Simulation summary

Task: estimate the DFT (LDA) result for AgZrMg (space group P4/nmm, no. 129) (remark: doubtful: it includes the strain energy of another functional's geometry).
Answer: ΔH_f -0.15 eV/atom

Task: estimate the MS-B86bl result for neutral interstitial hydrogen in Ag3Pd2Mg3 (space group P-62m, no. 189) (cell size N_atoms = 24).
Answer: electronic DOS in a window of about ±0.4 eV centered on the Fermi energy 0.311 states/eV per atom

Task: estimate the MN15-L result for 2H-niobium diselenide.
Answer: electronic DOS in a window of about ±0.4 eV centered on the Fermi energy 0.713 states/eV per atom

Task: estimate the DFT (r2SCAN) result for Hg3Zn2Te5 (space group C2).
Answer: conduction-band effective mass 0.03 m0

Task: estimate the hybrid DFT (HSE06) result for a gold dopant on a platinum site in PtY2Si3 (space group P6/mmm, no. 191) (site fraction 1/4).
Answer: electronic DOS in a window of about ±0.4 eV centered on the Fermi energy 0.271 states/eV per atom

Task: estimate the MS1 result for tetragonal barium yttrium tantalate(100) (11.8 Å thin film).
Answer: ionization potential (IP) 5.58 eV

Q: What does hybrid DFT (HSE06) give for open-framework silicon (Si24) (space group Cmcm, no. 63)?
A: The computed largest gap near E_F is 1.048 eV and the computed ε(lowest unoccupied) − ε(highest occupied) is 1.048 eV.
In the lab, Si (Cmcm) shows a band gap of 1.3 eV (orthorhombic o-Si24 (CAS zeolite type), quasidirect, approximate).

Q: What does OFR2 give for a niobium dopant on a platinum site in 1T-platinum(IV) sulfide (site fraction 1/9)?
A: The total spin moment per cell is 0.997 μB and the maximum local spin moment is 0.479 μB.

Q: What does hybrid DFT (HSE06) give for an aluminum dopant on a nickel site in Ni4Mg3P4 (space group C2/m, no. 12) (site fraction 1/12)?
A: The electronic DOS in a window of about ±0.4 eV centered on the Fermi energy is 0.245 states/eV per atom.

Task: estimate the DFT (PBEsol) result for a neutral vacant palladium site (next to 11 Au and 1 Pd) in Au13Pd3 (space group Amm2, no. 38) (cell size N_atoms = 32).
Answer: electronic DOS in a window of about ±0.4 eV centered on the Fermi energy 0.317 states/eV per atom

Q: What does DFT (LDA) give for the (001) surface of Ta2WC3 (space group I4/mmm) (13.2 Å film) (remark: doubtful: it includes the strain energy of another functional's geometry)?
A: The γ_surf is 1.74 J/m^2.

Q: What does DFT (r2SCAN) give for a neutral vacant bismuth site (next to 3 P and 3 S) in Bi3PS3 (space group P2_1/m, no. 11) (cell size N_atoms = 28)?
A: The average displacement of first-nearest-neighbor atoms away from the defect site is 0.079 Å and the maximum host-atom displacement is 0.957 Å.

Q: What does DFT (r2SCAN) give for neutral lutetium on the rhodium site in C15 Rh2Lu (space group Fd-3m, no. 227) (cell size N_atoms = 24)?
A: The average displacement of first-nearest-neighbor atoms away from the defect site is 0.017 Å and the maximum host-atom displacement is 0.111 Å.

Task: estimate the PET-MAD-S 1.6 (machine-learned potential) result for a neutral vacant hafnium site (site 2 of 3) in Hf2Se3 (space group P-31c, no. 163) (40-atom supercell, Hf-rich conditions).
Answer: E_f 0.43 eV

Q: What does DFT (r2SCAN) give for Ga2Nb2Ti (space group P4/mbm, no. 127)?
A: The electronic DOS in a window of about ±0.4 eV centered on the Fermi energy is 0.726 states/eV per atom.

Task: estimate the MEAM (force field) result for Pt3Co (space group Pmmm, no. 47).
Answer: average volume per atom 14.4 Å3/atom
Measurements on Pt3Co (Pm-3m) find a volume of 14.06 Å³/atom (diffraction).

Q: What does optPBE-vdW give for a sheet of Zr2TaSe5Te (space group Cm) (1 layer) (remark: doubtful: it includes the strain energy of another functional's geometry)?
A: The ΔH_f is -1.00 eV/atom.

Task: estimate the DFT (PBEsol) result for a (100) thin film of CuAgW (~11 Å thick, outermost Ag replaced by Ni).
Answer: electronic DOS in a window of about ±0.2 eV centered on the Fermi energy 0.673 states/eV per atom

Q: What does HISS give for AgPdSr2(010) (space group P2_1/m, no. 11) (6.9 Å thin film)?
A: The electronic DOS in a window of about ±0.2 eV centered on the Fermi energy is 0.579 states/eV per atom.

Task: estimate the DFT (LDA) result for Mg substituting for Ge (site 1 of 2) in Ge (space group P43212) (1 in 48).
Answer: computed ε(lowest unoccupied) − ε(highest occupied) 0.000 eV

Task: estimate the PET-OMAD-S (machine-learned potential) result for La3Pd2CuIn3 (space group P-62m).
Answer: Hill shear modulus 32.12 GPa, VRH Young's modulus 84.82 GPa, c11 112.1 GPa, c12 56.52 GPa, c13 66.97 GPa and c33 103.4 GPa

Q: What does DFT (r2SCAN) give for the (010) surface of Pt3Cu2In (space group Cmmm) (18.1 Å film)?
A: The workfunction is 4.78 eV.

Task: estimate the DFT (r2SCAN) result for a cadmium dopant on an aluminum site (site 2 of 4) in Zr2HfAl4C6 (space group R3m, no. 160) (site fraction 1/16).
Answer: lattice parameter a 3.340 Å, lattice constant c 49.43 Å, average nearest-neighbor distance at the 4-coordinate dopant site 2.248 Å and volumetric strain based on volume per atom 1.277 %

Task: estimate the PET-OMAD-S (machine-learned potential) result for a germanium dopant on an aluminum site (site 2 of 2) in Al2Ga2BAs5 (space group R3m, no. 160) (site fraction 1/8).
Answer: ΔE_sub 1.08 eV

Q: What does PET-OMat-S (machine-learned potential) give for Ga3InCu8Ti2Sc2 (space group I4/mmm, no. 139)?
A: The incompressibility is 91 GPa.

Task: estimate the DFT (PBEsol) result for a silver dopant on a gold site in AuTi4C2As (space group P-6m2, no. 187) (site fraction 1/4).
Answer: electronic DOS in a window of about ±0.4 eV centered on the Fermi energy 0.629 states/eV per atom

Q: What does r²SCAN+rVV10 give for a lead dopant on an aluminum site in AlGaFe6 (space group P4/mmm, no. 123) (site fraction 1/4)?
A: The ΔE_sub is 2.43 eV.

Q: What does MACE-MPA-0 (machine-learned potential) give for neutral germanium on the tin site in SnGe2C (space group P-6m2, no. 187) (supercell size: 32 atoms, reference: pure elements)?
A: The E_f is 0.27 eV.

Task: estimate the GAM result for the (100) surface of Sc5Bi (space group Cmmm) (4.5 Å film).
Answer: workfunction 3.19 eV

Task: estimate the rev-vdW-DF2 result for a neutral vacant sulfur site (site 2 of 6) in cadmium(II) sulfide (space group P1, no. 1) (36-atom supercell, Cd-rich conditions) (remark: doubtful: it includes the strain energy of another functional's geometry).
Answer: E_f 0.83 eV

Task: estimate the DFT (r2SCAN) result for CsSrBi (space group P4/nmm).
Answer: lattice parameter a 5.798 Å and lattice constant c 9.033 Å

Q: What does hybrid DFT (HSE06) give for CoFe2B2(101) (space group P4/mbm, no. 127) (7.6 Å thin film) (remark: doubtful: it includes the strain energy of another functional's geometry)?
A: The γ_surf is 3.00 J/m^2.